DFT results

According to PBEsol, CsAu (Pm-3m, No. 221) (+1% isotropic strain within the (001) plane) has a ρ of 7.605 g/cm3, a mean nearest-neighbour distance of 3.604 angstrom, a distance from cesium to the closest atom in its first coordination shell of 3.604 angstrom, a maximum first-shell Cs–neighbour separation r_max of 3.604 angstrom and an ε⊥ (normal to the (001) plane) of -1.049 %. Experiment gives unstrained CsAu (CsCl type, Pm-3m) a density of 7.065 g/cm³.
According to PBEsol, Rh4AlZn3 (Im-3m, No. 229) has a ρ of 10.03 g/cm3, a mean nearest-neighbour distance of 2.575 angstrom, an a-axis lattice constant of 5.946 angstrom, an average distance d_avg from Zn to the 8 nearest atoms of 2.575 angstrom and an average distance d_avg from Al to the 8 nearest atoms of 2.575 angstrom.
According to PBEsol, CsCl-type YZn (-2% isotropic strain within the (001) plane) has a ρ of 5.978 g/cm3, a mean nearest-neighbour distance of 3.032 angstrom, a distance from yttrium to the closest atom in its first coordination shell of 3.032 angstrom and a maximum first-shell Y–neighbour separation r_max of 3.032 angstrom.
At the PBEsol level, rock-salt ScAs shows a ρ of 5.010 g/cm3, a mean nearest-neighbour distance of 2.708 angstrom, an a-axis lattice constant of 5.417 angstrom and a mean distance between the arsenic site and the 6 closest atoms of 2.708 angstrom. When it is measured, a = 5.48 Å (NaCl type).
At the r²SCAN level, Cu3Au-type Pt3Zn shows a ρ of 18.28 g/cm3, a mean nearest-neighbour distance of 2.754 angstrom, an a-axis lattice constant of 3.895 angstrom and a mean distance between the zinc site and the 12 closest atoms of 2.754 angstrom. As measured, it has a = 3.893 Å (AuCu3 I type (L1_2)).
At the PBEsol level, NaCaAs (P4/nmm, No. 129) shows a ρ of 2.582 g/cm3, a mean nearest-neighbour distance of 2.866 angstrom, an a-axis lattice constant of 5.003 angstrom, a lattice constant c of 7.090 angstrom and a mean distance between the calcium site and the 4 closest atoms of 2.904 angstrom.
According to PBEsol, Ti3Mo3Al2 (R32, No. 155) has a ρ of 6.558 g/cm3, a mean nearest-neighbour distance of 2.547 angstrom, an a-axis lattice constant of 7.052 angstrom, a lattice constant c of 8.562 angstrom and a mean distance between the molybdenum site and the 14 closest atoms of 2.882 angstrom.
At the PBEsol level, Al2GaN3 (Immm, No. 71) shows a ρ of 5.290 g/cm3, a mean nearest-neighbour distance of 2.030 angstrom, an a-axis lattice constant of 2.905 angstrom, a unit-cell edge length b of 4.107 angstrom, a lattice constant c of 8.719 angstrom and a mean distance between the aluminum site and the 6 closest atoms of 2.043 angstrom.
At the PBEsol level, BeSTe4 (I-4, No. 82) shows a ρ of 5.692 g/cm3, a mean nearest-neighbour distance of 2.468 angstrom, an a-axis lattice constant of 5.533 angstrom, a lattice constant c of 10.51 angstrom and a mean distance between the tellurium site and the 2 closest atoms of 2.538 angstrom.
At the PBEsol level, HfNiGe (F-43m, No. 216) (-1.2% isotropic strain within the (001) plane) shows a ρ of 10.80 g/cm3, a mean nearest-neighbour distance of 2.492 angstrom, a distance from nickel to the closest atom in its first coordination shell of 2.492 angstrom, a maximum first-shell Ni–neighbour separation r_max of 2.492 angstrom and an ε⊥ (normal to the (001) plane) of 0.922 %.
According to PBEsol, Heusler YPd2Pb has a ρ of 10.84 g/cm3, a mean nearest-neighbour distance of 2.937 angstrom, an a-axis lattice constant of 6.782 angstrom and a mean distance between the lead site and the 8 closest atoms of 2.937 angstrom. In experiments on it, a = 6.786 Å (powder X-ray diffraction).
At the r²SCAN level, vacancy-ordered double perovskite Cs2TiCl6 shows a ρ of 3.174 g/cm3, a mean nearest-neighbour distance of 2.645 angstrom, an a-axis lattice constant of 10.33 angstrom and a mean distance between the titanium site and the 6 closest atoms of 2.356 angstrom. Experimentally, it has a density of 3.28 g/cm³ (298 K) and a = 10.24 Å.